First-principles data

HfZrTi₂O₈ (hafnium zirconium titanium oxide) (C222) | DFT-LDA | highest zone-centre vibration of the computed cell: 862.2 cm⁻¹
Hg₃Mg₃Se₄S₂ (Cm) | DFT (PBEsol) | density: 5.544 g/cm³ | mean distance to the nearest neighbour: 2.523 Å | lattice constant a: 7.318 Å | lattice constant b: 12.68 Å | lattice constant c: 6.807 Å | β of the conventional cell: 90.01 °
Ta₂AsP (Imm2) | PET-OMAD-S (machine-learned potential) | energy of formation: -0.81 eV/atom
ZrO2 (P42/nmc), (100) surface, 9.0 Å film | HSE06@PBE | calculated smallest direct gap: 4.965 eV; vs measured: ZrO2 (tetragonal, P42/nmc): smallest direct gap 5.87 eV (film, nanostructure, 5 nm layers in Al2O3 nanolaminate, Al2O3 absorption subtracted, optical transmission and reflection)
Ga3AlO6 (R3), neutral O vacancy (site 1 of 2), 40-atom cell, from the pure elements | DFT-LDA (remark: doubtful: it includes the strain energy of another functional's geometry) | defect formation energy: 5.38 eV
pseudocubic cadmium indium selenide, neutral cadmium vacancy (VCd), 28-site supercell, all Δμ = 0 relative to the elemental phases | DFT (PBE) | defect formation energy: 2.66 eV
SiGe (P3m1), neutral hydrogen in an interstitial position (Hᵢ), germanium-rich, 32 atoms/cell | DFT (PBEsol) | defect formation energy: 1.49 eV
D03 Mg₃La | DFT (PBEsol) | Poisson's ratio (Hill average): 0.218 | longitudinal speed of sound in a polycrystal: 4.721 km/s | transverse speed of sound in a polycrystal: 2.834 km/s | elastic Debye temperature: 316.8 K
Fe2AsPTe6, sheet | DFT (PBEsol) | net moment: 0.01 μB/atom
Mn₂SSe (R3̄m), bromine substituting for selenium (BrSe), 1 in every 7 substituted | PET-OMat-S (machine-learned potential) | substitution energy: 0.18 eV
Ga4TeSe2S (P3m1), neutral Se-on-S antisite, 32-atom cell, from the pure elements | PBE+D3(BJ) (remark: doubtful) | defect formation energy: 0.20 eV
(1 1 1) bcc chromium surface, t_film = 4.9 Å | ADP (force field) | surface energy: 2.49 J/m2; vs measured: Cr (bcc, Im-3m): mean surface energy 2.2 J/m²
In₄Ga₂P₃As₃ (P1), neutral indium vacancy (VIn) (site 1 of 4), 24-site supercell, all Δμ = 0 relative to the elemental phases | DFT-LDA (remark: doubtful: it includes the strain energy of another functional's geometry) | defect formation energy: 3.81 eV
Ni-Au-Sn compound NiAuSn₈ (C222) | DFT-LDA | lowest optical phonon at the zone centre (negative if imaginary): 43.62 cm⁻¹
(112̄0) LuCuNI surface (P3m1), t_film = 7.4 Å | PET-OMAD-S (machine-learned potential) | surface energy: 0.68 J/m2
InAlPSb (R3m) | DFT-LDA | density of states within about 0.4 eV of the Fermi level: 0.103 states/eV per atom
(0001) 4H-germanium surface, H-terminated 20.0 Å slab | DFT-LDA | surface energy relative to the bulk and H2 molecules: 0.148 J/m²
ScInGaN₃ (scandium indium gallium nitride) (P3m1) | PET-OMat-S (machine-learned potential) | lowest optical phonon at the zone centre (negative if imaginary): 98.31 cm⁻¹
WSSe (R3m) | DFT-LDA | calculated band gap: 0.81 eV; vs measured: WSSe (R3m): optical gap 1.84 eV (film, 1 layer, photoluminescence band centre)
InGaN₂ (indium gallium nitride) (Cm) | PET-MAD-S 1.6 (machine-learned potential) | volume: 13.4 Å³/atom
CoNiAs₂ (cobalt nickel arsenide) (P3̄m1) | SevenNet-l3i5 (machine-learned potential) | volume: 14.1 Å³/atom
(0 0 1) δ-hafnium nitride surface, t_film = 11.3 Å | DFT (PBE) | work function: 2.28 eV; vs measured: HfN (Fm-3m): work function 3.7 eV
K₄Ta₃NbS₁₂ (potassium tantalum niobium sulfide) (R3m) | DFT (PBEsol) | volume: 22.7 Å³/atom
Cu₂ZnPbS₄ (copper zinc lead sulfide) (I4̄), neutral zinc vacancy (VZn), 32-site supercell, all Δμ = 0 relative to the elemental phases | DFT (PBEsol) | defect formation energy: 2.35 eV
ZrPt₂Se₃Te₃, antimony substituting for selenium (SbSe) (next to 2 Pt and 1 Zr) in a sheet, Sb doping level: 11.1% | DFT (PBEsol) (remark: doubtful) | work function: 4.62 eV
(112̄0) Sn₂SSe surface (R3̄m), t_film = 8.3 Å | HSE06@PBE | calculated band gap: 1.21 eV
Mg2ZnO3 (Cmc21) | MACE-MPA-0 (machine-learned potential) | energy of mixing from ZnO and MgO in the P63mc structure: -9.195 meV/atom
InGa₃Al₂N₆ (indium gallium aluminum nitride) (R3) | vdW-DF-cx | calculated widest gap near the Fermi level: 2.103 eV | calculated gap between filled and empty levels: 2.103 eV
Fe-Co-Ni compound Fe₂CoNi (Pmmm), platinum substituting for cobalt (PtCo), Pt doping level: 25% | DFT (PBE) | density of states within about 0.4 eV of the Fermi level: 0.992 states/eV per atom | spin polarisation near the Fermi level: -49.98 % | net spin moment of the cell: 28.67 μB | largest spin moment on one atom: 2.650 μB
Ru-Cu-Al compound RuCuAl₄ (I422) | DFT (PBEsol) | volume: 15.0 Å³/atom
(112̄0) Zr₂CN surface (R3̄m), t_film = 6.5 Å | DFT (PBEsol) | work function: 3.30 eV
Zr₄Al₂CS (P3̄m1), phosphorus substituting for carbon (PC), 1 in every 4 substituted | DFT (PBEsol) | lattice constant a: 3.404 Å | lattice constant c: 14.64 Å | mean distance from the doped site to its 6 nearest neighbours: 2.464 Å | change in volume per atom: 2.270 %